hexagonal Al4SiC4 / PET-OMAD-S (machine-learned potential) / lowest q = 0 optical phonon frequency ν_opt (minus sign if imaginary): 78.81 cm^-1
tungsten(VI) oxytetrachloride (#79), (001)-plane biaxial strain: -1% / r²SCAN+rVV10 / cell parameter a: 8.344 Å / unit-cell edge length c: 3.910 Å / ρ_calc: 4.168 g cm⁻³ / average nearest-neighbor distance ⟨dNN⟩: 2.104 Å / minimum distance from Cl to its nearest neighbors: 2.291 Å / longest Cl bond length in the first coordination shell: 2.291 Å [experimental value: unstrained WOCl4 (I4): a = 8.48, c = 3.99 Å; unstrained WOCl4 (tetragonal, I4): density = 3.971 g/cm³ (X-ray density)]
Sr-Zn compound SrZn5 (#216) / r²SCAN / mean atomic volume: 19 Å³ per atom [experimental value: SrZn5 (Pnma): volume = 19.59 Å³/atom (diffraction)]
platinum telluride (PtTe5) (#10) / HSE06 / density of electronic states g(E) within roughly 0.2 eV on either side of the Fermi level: 0.112 states/eV per atom / modulus of rigidity (Hill average): 25.63 GPa / aggregate Young's modulus Y (VRH): 62.83 GPa / Hill-averaged Poisson ratio: 0.225 / aggregate compressional wave velocity VP: 3.049 km/s / transverse sound velocity vt of the polycrystalline aggregate: 1.815 km/s